DFT results

TaSiAs [P4/nmm] by r2SCAN meta-GGA => enthalpy of formation -0.55 eV atom⁻¹
Cs3Li2ScCl2F6 [P-3m1, No. 164] by HSE06 hybrid DFT => theoretical minimum direct band gap 6.57 eV
Y4BiPdTe3 [R3m, No. 160] by r2SCAN+rVV10, for the best-conducting or the mean polarisation (remark: above a zero of ε1 at 1.53 eV that is too damped to count) => lowest plasmon energy ħω_p (highest-conductivity or averaged polarization) 14.76 eV
ordered CsSn0.5Ge0.5 [I-4c2, No. 120] by r2SCAN meta-GGA => crystallographic density Dx 4.38 g/cc, energy above the convex hull of competing phases 17 meV/atom, atomization energy per atom 2.48 eV atom⁻¹
MnNi4Al2Ge [R-3m] by Meep, on r2SCAN => contrast of the reticle's dense line/space pattern 94.9 %, mask ΔBF between two pitches 6.2 nm
LaBiOSe2 [R-3m, No. 166] by r2SCAN+rVV10 => V/N 24.9 Å³ per atom
Ba4Pb2Ti4SnNb4O24 [P-42m, No. 111], (211) surface by r2SCAN meta-GGA (remark: perhaps lowered by a distortion) => surface energy σ 1.02 J/m2
KAg3Sn4Si6As12 [R3m, No. 160] by r2SCAN+rVV10 => net magnetic moment μ 0.00 μ_B/atom
ReB2-type RuB2 by r2SCAN meta-GGA => elastic shear modulus 191 GPa, Young's modulus 476 GPa [observed: RuB2 (Pmmn): Young's modulus = 366 GPa (polycrystal, nanoindentation)]
Cs2AgAu [Fm-3m, No. 225] by r2SCAN+rVV10 => V/N 38.6 Å³ per atom
In2SbSe2 [C2/m, No. 12] by r2SCAN+rVV10 => elastic shear modulus 19 GPa, Young's modulus 47 GPa
PtSeS [F-43m] by r2SCAN+rVV10 => crystallographic density Dx 7.75 g/cc, energy above the convex hull of competing phases 15 meV/atom, atomization energy per atom 4.39 eV atom⁻¹
Ba4HgAl6O14 [I-42m, No. 121] by r2SCAN meta-GGA => enthalpy of formation -3.03 eV atom⁻¹
ordered Sn0.5Si0.5Se2 [I-42m, No. 121] by r2SCAN+rVV10 => net magnetic moment μ 0.00 μ_B/atom
Ra7BaPd2Te2 [P-3m1, No. 164] by r2SCAN meta-GGA => ω_log (r2SCAN) 4.8 meV, twice the first moment of the Eliashberg function α²F(ω) 4 meV²
Cu2O [Fd-3m, No. 227], temperature: 600, bands: hse06, doping: 21 by r2SCAN's bands fitted to HSE06's (with spin-orbit coupling) => bandgap of the input band structure (HSE06 with spin-orbit coupling, negative if the bands overlap) 2.55 eV